Calculated properties

DFT (PBEsol) predicts that Pb4SnS2Se3 (Cm, no. 8) (remark: doubtful: it relaxed to a cell whose proportions differ from the given one's by over 8%; without LO-TO splitting) has a top zone-centre optical mode of 218 cm-1.
HSE06 hybrid DFT gives the (1 0 0) surface of BaMn2Bi2 (I4/mmm, no. 139) (slab thickness = 4.5 Å) (remark: not the ground state; doubtful: it includes the strain energy of another functional's geometry) a surface energy per unit area of 0.61 J/m2.
DFT (PBEsol) gives the (100) surface of Pu2Ni2Sn (P4/mbm) (3.5 Å film) (remark: not the ground state) a surface energy per unit area of 1.49 J/m2.
HSE06 hybrid DFT gives hexagonal K3Bi (P6_3/mmc, no. 194) a calculated VBM–CBM gap of 0.48 eV.
mBEEF predicts that the (1 1 0) surface of MgZr2Pt (P4mm, no. 99) (slab thickness = 9.4 Å) (remark: doubtful: it includes the strain energy of another functional's geometry) has a surface energy per unit area of 1.49 J/m2.
optB88-vdW gives the (1 1 0) surface of NbW4 (C2/m, no. 12) (slab thickness = 8.5 Å) (remark: doubtful: it includes the strain energy of another functional's geometry) a surface energy per unit area of 3.59 J/m2.
SevenNet-l3i5 (machine-learned potential) predicts that a neutral Co vacancy (next to 8 Co and 4 Fe) in FeCo2Pt (P4mm) (32-atom cell, from the pure elements) has an E_f of 1.56 eV.
r2SCAN meta-GGA predicts that a neutral vacant tantalum site (Va(Ta)) in FeTa2S6 (C2/m, no. 12) (27-atom cell, μi = μi(pure element)) (remark: doubtful: it includes the strain energy of another functional's geometry) has an E_f of 6.24 eV.
r2SCAN+rVV10 gives WReSn (I4/mmm, no. 139) (remark: doubtful) a near-Fermi-level density of states (DOS, window half-width ≈ 0.4 eV) of 0.341 states/eV per atom.
PET-OMat-S+D3(BJ) (machine-learned potential) predicts that As substituting for P (site 1 of 8) in Ga3Al3B2P8 (R3m) (1 in 24) has an energy of substitution of 0.12 eV.
DFT-LDA gives TaVFe (P4/nbm, no. 125) a near-Fermi-level density of states (DOS, window half-width ≈ 0.4 eV) of 1.328 states/eV per atom.
HISS gives the (1 0 0) surface of WPt5 (Cmmm, no. 65) (slab thickness = 7.8 Å) (remark: doubtful: it includes the strain energy of another functional's geometry) a surface energy per unit area of 2.37 J/m2.
r2SCAN meta-GGA predicts that the (11-20) surface of BaRhCu2 (R3m) (4.3 Å film) has a near-Fermi-level density of states (DOS, window half-width ≈ 0.2 eV) of 0.565 states/eV per atom.
HSE06 hybrid DFT gives the (0 0 1) surface of ScAu8Ga2 (C2/m, no. 12) (slab thickness = 13.0 Å) a near-Fermi-level density of states (DOS, window half-width ≈ 0.2 eV) of 0.271 states/eV per atom.
DFT (PBEsol) gives the (10-10) surface of Ga3As2Sb (P31m, no. 157) (slab thickness = 6.2 Å) an ionization potential of 5.18 eV.
PET-OMat-S (machine-learned potential) gives Sr3Au4Cu2 (C2/m, no. 12) a bulk modulus B0 of 49 GPa.
rev-vdW-DF2 gives a 2D form of TiSn2S6 (R-3, no. 148) (2-layer-thick film) (remark: doubtful: the cells may differ in a second way, such as a distortion that only some of them made, so their differences needn't come from the stated change) an ionization potential of 6.91 eV.
PBEsol+DMFT gives RuNi2Ga3 (P4/mmm) a largest long-lived d-shell local moment in the paramagnetic state of 0.058 μ_B, a maximum equal-time d-shell moment of 1.425 μ_B and a ratio of the quasiparticle effective mass to the band mass of 1.182.
DFT (PBEsol) predicts that a neutral vacant yttrium site (Va(Y)) (next to 6 Ga, 1 Pd and 7 Pt) in Y2Pt3PdGa2 (P3m1, no. 156) (32-atom supercell) has a near-Fermi-level density of states (DOS, window half-width ≈ 0.4 eV) of 0.470 states/eV per atom.
PBEsol+DMFT gives Mg2Y4MnCrB2 (I4/mmm, no. 139) a largest long-lived d-shell local moment in the paramagnetic state of 3.037 μ_B and a maximum equal-time d-shell moment of 3.379 μ_B.
sX-LDA predicts that SrTe (P6_3/mmc, no. 194) has a calculated VBM–CBM gap of 2.21 eV. Experimentally, SrTe (Fm-3m) has a smallest direct gap of 3.6 eV (optical spectroscopy).
r2SCAN meta-GGA gives Sr2TcO4 (I4/mmm, no. 139) an a of 3.850 angstrom, a unit cell dimension c of 12.95 angstrom, a ρ_calc of 5.835 g/cc, a mean nearest-neighbour (NN) spacing of 2.124 angstrom and a shortest interatomic contact of 1.925 angstrom. In experiments on it, a = 3.902, c = 12.72 Å (X-ray powder diffraction).
r2SCAN meta-GGA predicts that the (11-20) surface of Au3Sb2 (R-3m, no. 166) (slab thickness = 4.0 Å) has a mean nearest-neighbour (NN) spacing of 2.655 angstrom, a geometric slab thickness excluding atomic radii of 2.825 angstrom and a shortest interatomic contact of 2.640 angstrom.
r2SCAN meta-GGA predicts that NbPtSi (Pnma, no. 62) has a V/N of 15.2 Å³ per atom. Measurements on it find a volume of 15.00 Å³/atom (diffraction).